In the lab, TiSi2 (Fddd) shows a volume of 14.14 Å³/atom (diffraction). According to rVV10, C40 titanium disilicide in P6₂22 has a mean atomic volume of 14.3 Å³ per atom.
According to EAM (force field), Ti₂CoAl₈ in P4/mmm has a mean atomic volume of 17.1 Å³ per atom.
According to MACE-MPA-0+D3(BJ) (machine-learned potential), CsPbGaCl₆ in P312 has a mean atomic volume of 35.0 Å³ per atom.
At the PET-OMat-S (machine-learned potential) level, RbNaZn₂P₂ in P4mm shows a mean atomic volume of 23.5 Å³ per atom.
In experiments on Nb3Rh (Pm-3n), the volume is 16.73 Å³/atom (diffraction). According to r2SCAN, Nb₃Rh in P4/mmm has a mean atomic volume of 16.8 Å³ per atom.
At the LDA level, HfCu₂ in P6/mmm (+2.25% biaxial strain parallel to (0001)) shows a mean atomic volume of 14.3 Å³ per atom.
At the PBEsol level, SrAgSeCl in P4/nmm shows a mean atomic volume of 23.1 Å³ per atom.
According to r2SCAN+rVV10, Ti₂ZnIn in P4/mmm has a mean atomic volume of 16.9 Å³ per atom.
According to PBEsol+D3(BJ), Cu₂SnBr₆ in R3̄ (under an applied pressure of 8 GPa) has a mean atomic volume of 20.2 Å³ per atom.
According to LDA, SnGe3 in P3m1 (-2% uniaxial strain along [11-20]) has a mean atomic volume of 24.7 Å³ per atom.
At the PET-OMat-S (machine-learned potential) level, Co3CuN in Pm-3m shows a mean atomic volume of 10.3 Å³ per atom.
At the PET-MAD-S 1.6 (machine-learned potential) level, KBaHgBi in F4̄3m shows a mean atomic volume of 37.7 Å³ per atom.
At the PBEsol level, MgCdSn₂O₆ in Pm shows a mean atomic volume of 14.1 Å³ per atom.
At the PBEsol level, GaAl₃P₂Sb₂ in P4̄m2 (under uniaxial strain of -1% in the [001] direction) shows a mean atomic volume of 24.2 Å³ per atom.
As measured, unstrained HfO2 (P21/c) has a volume of 11.53 Å³/atom (diffraction). At the PET-OMAD-S (machine-learned potential) level, ferroelectric orthorhombic hafnium oxide (+1% biaxial strain parallel to (100)) shows a mean atomic volume of 11.1 Å³ per atom.
Measurements on Li2TiF6 (P42/mnm) find a volume of 10.64 Å³/atom (diffraction). At the r2SCAN level, Li₂TiF₆ (lithium hexafluorotitanate) in P3̄1m shows a mean atomic volume of 10.0 Å³ per atom.
According to r2SCAN+D3(BJ)+SOC, HfTiSe₄ in P2/m (under an applied pressure of 4 GPa) has a mean atomic volume of 21.5 Å³ per atom.
According to r2SCAN, Mg₃Y₃PdSi₂ in P6̄2m has a mean atomic volume of 21.5 Å³ per atom.
According to PET-OMat-S (machine-learned potential), CsGaBr₃ in C2/m has a mean atomic volume of 43.3 Å³ per atom.
At the r2SCAN+SOC level, K₂Pb₂S₃ in C2/m shows a mean atomic volume of 32.5 Å³ per atom.
At the GAM level, ZnAl4As4S in R3m shows a mean atomic volume of 23.4 Å³ per atom.
At the PBEsol level, Ba₂Mg₃CdSb₄ in C222 shows a mean atomic volume of 29.7 Å³ per atom.
According to r2SCAN, Sr₂Hf₃O₈ in C2/m (under an applied pressure of 1.5 GPa) has a mean atomic volume of 15.0 Å³ per atom.
At the HSE06 level, CsK₂Cu₃As₂ in R3̄m shows a mean atomic volume of 26.8 Å³ per atom.
At the HISS level, In₄GaPAs₄ in Imm2 (under uniaxial strain of -0.8% in the [010] direction) shows a mean atomic volume of 26.1 Å³ per atom.
At the MACE-MPA-0 (machine-learned potential) level, LuSbS in I4/mmm shows a mean atomic volume of 23.3 Å³ per atom.
At the HSE06 level, CGeSi₃ in R3m shows a mean atomic volume of 16.4 Å³ per atom.
At the vdW-DF-C09 level, LiRuF₆ in P312 (+2% biaxial strain parallel to (112̄0)) shows a mean atomic volume of 12.0 Å³ per atom.
At the PBEsol level, Pb2SnS3 in Immm (+0.5% biaxial strain in the (010) plane) shows a mean atomic volume of 25.2 Å³ per atom.
According to PET-OMat-S (machine-learned potential), Lu₂NS in R3m has a mean atomic volume of 16.6 Å³ per atom.
According to r2SCAN, Cs₂KMoBr₃F₃ in Fmm2 has a mean atomic volume of 28.7 Å³ per atom.
According to EAM (force field), CoNiCu in I4mm has a mean atomic volume of 11.3 Å³ per atom.